EAM (force field) run on Ag₈Ni in I4/mmm (remark: without LO-TO splitting) finished: top optical phonon = 165 cm-1
r2SCAN0 run on Mg₂N₂Sr in P3̄m1, biaxial ε_∥ = +2%, (0001) plane finished: calculated smallest direct gap = 3.901 eV, energy relative to the unstrained cell = 7.866 meV/atom, mean in-plane stress, positive in tension = 4.447 GPa
GGA-PBEsol run on InSb-I, uniaxial [001] strain of -1.2% finished: volume = 34.5 Å³/atom; vs experiment: unstrained InSb (F-43m): volume = 33.85 Å³/atom (diffraction)
HSE run on hawleyite (CdS), shear strain of +1.5% between the [110] and [001] directions finished: calculated band gap = 1.87 eV; vs experiment: unstrained CdS (sphalerite, F-43m): band gap = 2.4 eV
GGA-PBEsol run on GeLi₂RaSe₄ in I4̄2m, ε_biax = +1.6% in the (001) plane, all other strains zero finished: calculated band gap = 1.35 eV
HSE run on Cu₄GeMg₂Zr in P4/mmm finished: density of states within about 0.2 eV of the Fermi level = 0.301 states/eV per atom
GGA-PBEsol run on Cd₄RhSc in F4̄3m finished: bulk modulus = 102 GPa
PET-OMAD-S+D3(BJ) (machine-learned potential) run on Al4As3Sb in Pmm2 (remark: without LO-TO splitting) finished: top optical phonon = 375 cm-1
HSE run on Mn₂RuSc₂Sn in C2/m finished: volume = 17.9 Å³/atom
r²SCAN run on CoGeMn₂ in F4̄3m, uniaxial [001] strain of -0.75% finished: density = 7.612 g/cm³, mean distance to the nearest neighbour = 2.577 Å, shortest distance from Mn to its first shell of neighbours = 2.577 Å, longest distance from Mn to its first shell of neighbours = 2.577 Å, mean transverse strain = 0.364 %
HSE run on GaTl₂Zr in I4/mmm finished: lowest optical phonon at the zone centre (negative if imaginary) = 48.47 cm⁻¹
HSE run on LuSe₄Ta in P2/c finished: calculated band gap = 1.15 eV
BLYP run on CrRh in Pmma, external pressure of 6 GPa finished: density of states within about 0.2 eV of the Fermi level = 1.120 states/eV per atom, mean Fermi velocity = 3.285 10⁵ m/s
PET-MAD-S 1.6 (machine-learned potential) run on Au₃NbTe₄ in P4̄3m finished: bulk modulus = 34 GPa
DD-r2SCANH run on O₂Si in P2₁/c, biaxial ε_∥ = +0.75%, (100) plane finished: calculated smallest direct gap = 10.54 eV; vs experiment: unstrained O2Si (P42/mnm): optical gap = 8.75 eV (single crystal, 290 K, optical absorption threshold)
r²SCAN run on ordered Si₀.₂₅Ge₀.₇₅O₂ in P4̄, biaxial ε_∥ = -1.2%, (001) plane (remark: without LO-TO splitting) finished: top optical phonon = 1047 cm-1
TM run on YPdAs in F-43m finished: mean electron mass = 0.41 m_e
r2SCAN+D3(BJ) run on Cu2SiO3 in Cmc21, +1.6% biaxial strain in the (100) plane finished: energy relative to the unstrained cell = 6.854 meV/atom, mean in-plane stress, positive in tension = 5.536 GPa
r²SCAN run on AlIn₃P₃Sb in Pmm2, biaxial ε_∥ = +2%, (100) plane finished: lowest optical phonon at the zone centre (negative if imaginary) = 63.32 cm⁻¹
LDA run on BrH₃K₄ in Pmmm finished: elastic Debye temperature = 263.8 K
GGA-PBEsol run on Al₃CoNiRu in P4mm, biaxial ε_∥ = +2%, (110) plane finished: density of states within about 0.2 eV of the Fermi level = 0.413 states/eV per atom, energy relative to the unstrained cell = 11.62 meV/atom, mean in-plane stress, positive in tension = 7.402 GPa
SevenNet-l3i5 (machine-learned potential) run on AlGaLiSc in Pmmm (remark: doubtful: it relaxed to a cell whose proportions differ from the given one's by over 8%) finished: energy of formation = -0.42 eV/atom
GLLB-SC run on ScTlGeF6 in P312 (remark: doubtful) finished: mean electron mass = 2.45 m_e
GW (G₀W₀@PBEsol) run on CTi in P6̄m2 finished: calculated band gap = 0.00 eV